Calculated properties

compound; symmetry; theory; result; measured
Bi5Ga3; R3m; r²SCAN+rVV10; magnetic moment 0.00 μB per atom; -
Cu6Mo; R-3; r2SCAN; formation energy 0.21 eV per atom; -
CdP2Si; I-42d; r2SCAN; volume 21.2 Å³ per atom; -
CaLa3NiPd11; Fmm2; r2SCAN; magnetic moment 0.00 μB per atom; -
Fe2Li3O5; Cc; r²SCAN+U; theoretical least direct gap 0.90 eV; -
CaCoMgS4Sn; P2_1/m; r2SCAN; formation energy -1.19 eV per atom; -
C2Hf3Pt; C2/m; r2SCAN; volume 14.7 Å³ per atom; -
CaF6Ti; Fm-3m; AFQMC on the volume (with the RPA's size correction); "bulk modulus by AFQMC 61 GPa; volume by AFQMC 17.40 Å³ per atom; correction by AFQMC to the volume -0.5 %"; "bulk modulus = 29 GPa (powder, 295 K, high-pressure X-ray diffraction); CaF6Ti (R-3m): volume = 16.99 Å³/atom (diffraction)"